Simulation summary

Within PBEsol, a (001)-oriented surface of AlGaS3 in C2/m, monoclinic (thickness t = 20.6 Å) is found to have a calculated min. direct gap of 1.508 eV.
A 2D slab of α-GeSe in Pnma, orthorhombic (1-layer-thick film) was studied in HSE06@PBE, where its calculated min. direct gap equals 1.595 eV. Measurements on GeSe (Pnma) find a smallest direct gap of 1.52 eV (nanostructure, 4 layers, diffuse reflectance).
Within HSE06@PBE, a (010)-oriented surface of ZrHfO4 in P21/m, monoclinic (thickness t = 3.6 Å) is found to have a calculated min. direct gap of 5.650 eV.
A (100)-oriented surface of SnGeO4 in Cmmm, orthorhombic (thickness t = 12.9 Å) was studied in revTPSS, where its calculated min. direct gap equals 1.005 eV.